The (101) facet of L10 PtPd (slab thickness = 11.4 Å) was studied in r2SCAN+rVV10, where its calculated band-gap energy equals 0.00 eV.
Within PBEsol, the (100) surface of Hg5STe4 [Imm2] (6.8 Å film) is found to have a mean nearest-neighbor separation of 2.675 Å, a film thickness (nucleus to nucleus) of 5.038 Å and a smallest interatomic separation of 2.490 Å.
Within PBE, cubic indium phosphide [F-43m] is found to have an average volume per atom of 26.5 A^3/atom. In the lab, it shows a volume of 25.41 Å³/atom (diffraction).
chalcopyrite CuInSe2 [I-42d] was studied in r2SCAN+rVV10, where its arithmetic mean of the Voigt and Reuss shear moduli equals 22.86 GPa, its isotropic Young's modulus in the Voigt–Reuss–Hill (VRH) scheme equals 61.36 GPa, its C11 equals 82.33 GPa, its C12 equals 55.68 GPa, its C13 equals 55.94 GPa and its C33 equals 83.28 GPa. In the lab, it shows a shear modulus of 21.81 GPa (polycrystal, 295 K, from pulse-echo speeds of sound) and a Young's modulus of 68.8 GPa (chalcopyrite, ultrasound).